Calculated properties

[HSE] NbCr₃Al₂C₂ in P3m1, -1% biaxial strain parallel to (0001): volume per atom = 11 Å^3/atom
[r2SCAN+D3(BJ)] C6H4BCl3N2Se in C2/m: volume per atom = 14 Å^3/atom [experiment: volume 14.43 Å³/atom (296 K, diffraction)]
[MACE-MPA-0 (machine-learned potential)] Sc₅HfN₅ in C2/m: volume per atom = 13 Å^3/atom
[r²SCAN] Si₅Ge₆C in P3m1, -1.5% uniaxial strain parallel to [0001]: volume per atom = 20 Å^3/atom